Crystal  Space group  Case  Method  Remark  Result  expt.
Mg4Sn3  Immm  (110) surface, 7.9 Å film  r2SCAN+D3(BJ)  -  WF 3.83 eV  -
LaCu7O12  Im-3  neutral O interstitial, 40-atom cell, from the pure elements  HSE06  doubtful: it includes the strain energy of another functional's geometry  E$_f$ 2.69 eV  -
SrB4O7  Pmn21  -  HSE06  -  unit cell dimension a 10.73 Å; b lattice parameter 4.424 Å; unit cell dimension c 4.231 Å  a = 10.711, b = 4.427, c = 4.235 Å (diffraction, on the paper's own axes)
Y2RuIr3Ga4  P-4m2  neutral Ga vacancy (site 2 of 3), 30-atom cell, from the pure elements  HSE06  doubtful: it includes the strain energy of another functional's geometry  E$_f$ 1.61 eV  -